PBE+U run on FeGe(OH)₆ [P1] finished: Fe spin magnetic moment ms = 3.50 Bohr magnetons
HSE06+D3 run on EuRu4Sb12 [Im-3] (remark: perhaps far from converged in the k-mesh) finished: Debye temperature θD = 294 K [measured: Debye temperature = 262 K (filled skutterudite, single crystal, calorimetric, with separate Einstein mode)]
MS2 run on lime (calcium oxide) finished: bulk modulus K = 114 GPa [measured: bulk modulus = 112.5 GPa (rock salt, single crystal, 298 K, adiabatic, ultrasonic pulse)]
revPBE+D3 run on LiSn₂As₂ [R3̄m] finished: lattice parameter a = 3.963 Å, lattice constant c = 24.105 Å
revPBE+D3 run on rock-salt rubidium bromide [Fm3̄m] finished: frequency of the q = 0 transverse optical mode = 83.7 1/cm [measured: zone-centre TO phonon = 87.6 cm⁻¹ (single crystal)]
DFT-LDA run on alpha-phosphorus sesquisulfide finished: calculated minimum direct band gap = 2.06 eV
DFT (PBE) run on YAB (YAB) finished: average volume per atom = 9.2 Å^3/atom [measured: volume = 9.02 Å³/atom (diffraction)]
LC-ωPBE run on KGaSnSe₄ [I222], on the r2SCAN+rVV10 structure finished: calculated minimum direct band gap = 7.59 eV [measured: KGaSnSe4 (γ, cubic, Pa-3): band gap = 2.1 eV]
r2SCAN+D3 run on dicobalt boride [I4/mcm] finished: average volume per atom = 8.5 Å^3/atom [measured: volume = 8.85 Å³/atom (diffraction)]
B3LYP run on rock-salt lead selenide [Fm3̄m] finished: lattice parameter a = 6.295 Å [measured: a = 6.117 Å (NaCl type, 300 K)]
HSE06, corrected for spin-orbit coupling run on Tl₂TeI₆ [P2₁/c] finished: calculated band-gap energy = 2.07 eV [measured: optical gap = 1.47 eV (optical)]
vdW-DF2 run on AlB2-type VB2 [P6/mmm] finished: formation enthalpy = -0.56 eV atom⁻¹ [measured: formation enthalpy = -48.7 kcal/mol (298 K)]